| Crystal | Space group | Case | Theory | Remark | Result | measured |
|---|---|---|---|---|---|---|
| MgRb2IBr3 | Immm, No. 71 | under 6 GPa | M05-2X | - | calculated smallest direct gap 8.001 eV | - |
| In2Ga2B2AsSb5 | Pmm2, No. 25 | - | hybrid DFT (HSE06) | - | calculated smallest direct gap 0.412 eV | - |
| C2I4O2Pt2 | C2/c, No. 15 | under 2 GPa | HSE06+D3 | - | longest distance from C to its first shell of neighbours 1.137 Å; change in volume -15.94 % | - |
| FeNi9Zn2 | P4/mmm | - | DFT (PBEsol) | - | density of states within about 0.4 eV of the Fermi level 1.061 states/eV per atom; spin polarisation near the Fermi level -33.44 %; largest spin moment on one atom 2.638 μB | - |
| W4S7Te | P3m1, No. 156 | - | DFT (LDA) | - | calculated band gap 0.21 eV | - |
| SnAu6Sr2 | C2/m, No. 12 | - | PET-OMat-S (machine-learned potential) | - | energy of formation -0.56 eV/atom | - |
| C8H5ClN4 | P-1, No. 2 | under 3 GPa | r²SCAN+D3(BJ) | - | lattice constant a 3.436 Å; lattice constant b 9.441 Å; lattice constant c 10.88 Å; density 1.909 g/cm³; mean distance to the nearest neighbour 1.215 Å | - |
| Sr3TiFe2O9 | P4/mmm | - | DFT (LDA) | - | density of states within about 0.4 eV of the Fermi level 0.211 states/eV per atom; spin polarisation near the Fermi level -27.03 %; largest spin moment on one atom 2.733 μB | - |
| VMo2Se2Te4 | P3m1, No. 156 | - | rev-vdW-DF2 | - | net moment 0.09 μB/atom | - |
| Sr3Al3Ge2TaO14 | P321, No. 150 | - | SevenNet-0+D3(BJ) (machine-learned potential) | - | elastic constant C44 54.04 GPa; Poisson's ratio (Hill average) 0.296; longitudinal speed of sound in a polycrystal 5.688 km/s; transverse speed of sound in a polycrystal 3.064 km/s; elastic Debye temperature 430.0 K | - |
| C10H2F4O2S | P-1 | at 4 GPa | HSE06+D3(BJ) | - | lowest optical phonon at the zone centre (negative if imaginary) 69.33 cm⁻¹ | - |
| BiLa2As | P4/mmm, No. 123 | under 1 GPa | SCAN+rVV10 | - | volume 32.2 Å³/atom | - |
| InGa3N3Sb | Cm | -2.4% biaxial strain in the (001) plane | AM05 | doubtful | energy relative to the unstrained cell 5.539 meV/atom | - |
| Mg2LuYP2O2 | P2/m, No. 10 | - | DFT (PBEsol) | - | energy of formation -2.01 eV/atom | - |
| Ni5Zn | Cmmm, No. 65 | uniaxial [100] strain of +3%, laterally clamped | DFT (r2SCAN) | - | density of states within about 0.2 eV of the Fermi level 0.981 states/eV per atom; spin polarisation near the Fermi level -61.86 %; largest spin moment on one atom 0.586 μB | - |
| Rh5Co | P2/m | spins 120° spiral | DFT (PBEsol) | - | mean distance to the nearest neighbour 2.609 Å | - |
| Ag2Mo2O7 | P-1 | -1% biaxial strain in the (100) plane | r²SCAN+rVV10 | - | energy relative to the unstrained cell 0.759 meV/atom; mean in-plane stress, positive in tension -0.902 GPa | - |
| YLaNa2S4 | P2/m, No. 10 | in the Na2LaYSe4 lattice | TPSSh | - | calculated band gap 3.38 eV | - |
| C2N2S3 | Pnma, No. 62 | under 2 GPa | HSE06+D3 | - | lattice constant a 9.778 Å; lattice constant b 12.35 Å; lattice constant c 4.050 Å; density 2.012 g/cm³; mean distance to the nearest neighbour 1.432 Å; shortest distance from S to its first shell of neighbours 1.672 Å | C2N2S3 (Pnma): a = 10.14, b = 12.82, c = 4.35 Å (diffraction, on the paper's own axes) |
| ZrC12 | Fm-3m, No. 225 | - | r²SCAN+rVV10+SOC | - | volume 7.1 Å³/atom | - |
| IrLa2O5 | I4/m, No. 87 | - | optB88-vdW | doubtful: it includes the strain energy of another functional's geometry | energy of formation -2.78 eV/atom | - |
| MoOBr2 | C2/m, No. 12 | (100) plane strained biaxially by +2.4% | r²SCAN+rVV10 | - | lattice constant a 13.61 Å; lattice constant b 3.857 Å; lattice constant c 6.985 Å; density 5.121 g/cm³; mean distance to the nearest neighbour 2.259 Å; shortest distance from O to its first shell of neighbours 1.929 Å | - |
| SnNbTi2 | P42/mmc, No. 131 | - | PET-OMat-S (machine-learned potential) | - | volume 18.4 Å³/atom | - |
| Pt4Mo | I4/mmm, No. 139 | - | PET-MAD-S 1.6 (machine-learned potential) | without LO-TO splitting | top optical phonon 242 cm-1 | - |